Formula  Symmetry  System  Method  Remark  Largest spin moment on one atom [μB]  lab value
GaCoAgF6  P321, No. 150  -  r²SCAN  -  2.780  -
CrAuS2  P-3m1, No. 164  -  GGA-PBE  -  2.921  -
Nb4Fe2K2O13  C2/m, No. 12  -  r²SCAN  -  3.670  -
MgVPI  P4/mmm  -  r²SCAN  -  2.655  -
Cr2Sc5C7  Cmmm, No. 65  -  GGA-PBE  -  0.000  -
TiWNi2  P4/mmm  -  revPBE  doubtful  0.000  -
Mn7NaO7F  P3m1, No. 156  [0001] axis strained uniaxially by +1.6%  PBE0  not the ground state  4.566  -
Ni3BiLi4O8  R-3m, No. 166  -  PBE+U  -  1.680  -
AlFeLa2O6  Fm-3m, No. 225  -  PBEsol+U  -  3.901  -
MnRbSbO4  Pnma, No. 62  -  PBE+U  -  4.560  -
MnCd4S5  R3m, No. 160  under biaxial strain of -3% in the (0001) plane, other dimensions fixed  LDA+U  -  4.421  -
RbFeCl4  P4/mmm  -  GGA-PBEsol  doubtful  3.567  -
Ca3Mn2TiO8  P1  -  PBE+U  -  3.880  -
β-MnO2  -  at p = 5 GPa  GGA-PBE  -  2.695  MnO2 (rutile, P42/mnm) at ambient pressure: ordered moment = 2.34 μB (for Mn, neutron scattering)
KVH3  Pm-3m  -  GGA-PBE  -  1.948  -
Fe2ZrC  Fm-3m, No. 225  in the TiFe2C lattice  GGA-PBEsol  -  0.000  -
NbTaV2O8  Immm, No. 71  in the ferromagnetic phase  LDA+U  -  1.791  -
NiClI  -  ultrathin sheet  HSE  -  1.530  -
V4LiNaO10  Pm, No. 6  -  r²SCAN  -  0.930  -
Na4CuCoF8  I4/mcm  -  r²SCAN  -  2.710  -
MnS  I-4m2, No. 119  -  r2SCAN+rVV10  -  4.244  MnS (α, Fm-3m): ordered moment = 5 μB (for Mn, low temperature, neutron diffraction)
Rh11Fe2OsC6  Cm, No. 8  -  GGA-PBE  -  1.940  -
Ni2K3F9  P63/mmc, No. 194  -  PBE+U  -  2.290  -
CrLiO2  C2/m, No. 12  -  HSE  -  2.869  CrLiO2 (R-3m): ordered moment = 2.68 μB (for Cr, neutron diffraction)